Computed values

Calculations on Ni4In3Sn2Sb in P3m1 (on the lattice of Pd4In3Sn2Sb) with r²SCAN yield an average nearest-neighbor distance of 2.651 Å and a ⟨dNN⟩ (Ni site, 8-fold coordination) of 2.762 Å.
Calculations on Ca4Zn2Al in R-3m with PBEsol yield a formation energy from the elements of -0.15 eV/atom.
Calculations on Ta2Nb3 intermetallic in I4/mmm, No. 139 (same cell size and shape as Ta2Mo3) with HSE06 yield a bulk modulus K of 267 GPa.
Calculations on SrCu2GeSb2 in P-3m1, No. 164 with HSE06 yield a G_Hill of 25.09 GPa, an E_Hill of 65.38 GPa, a C11 of 105.7 GPa, a C12 of 51.02 GPa, a C13 of 36.39 GPa and a C33 of 62.69 GPa.
Calculations on the cesium beryllium arsenide CsBe4As3 in P4/mmm, No. 123 with GLLB-SC yield an electron effective mass m* of 0.37 m_0.
Calculations on Cu7Ni in Fm-3m with optB88-vdW yield a calculated Eg of 0.00 eV.
Calculations on the barium palladium selenide Ba2PdSe in R-3m, No. 166 with rMS-RPBEl yield an electron effective mass m* of 0.32 m_0.
With r2SCAN+D3(BJ), we obtain for the rhenium vanadium sulfide ReVS4 in R3m, No. 160 (remark: doubtful: it includes the strain energy of another functional's geometry) a formation energy from the elements of -0.76 eV/atom.
With LDA, we obtain for C4H10Se in P1, No. 1 (under biaxial strain of +1% in the (010) plane) a calculated minimum vertical band gap of 3.920 eV.
With PBEsol, we obtain for the lanthanum gold oxide LaAuO2 in Pnnm, No. 58 (under biaxial strain of +1.5% in the (010) plane) an average volume per atom of 16.9 Å^3/atom.
Calculations on Pb2SnS2Te in P-3m1, No. 164 with r²SCAN yield a lattice parameter a of 4.319 Å, a cell length c of 10.56 Å, a ρ_calc of 7.055 g/cm³ and an average nearest-neighbor distance of 3.012 Å.
With PBEsol, we obtain for the copper aluminum selenide CuAlSe2 in R3m, No. 160 an average volume per atom of 21.5 Å^3/atom. Experiment gives CuAlSe2 (I-42d) a volume of 21.54 Å³/atom (diffraction).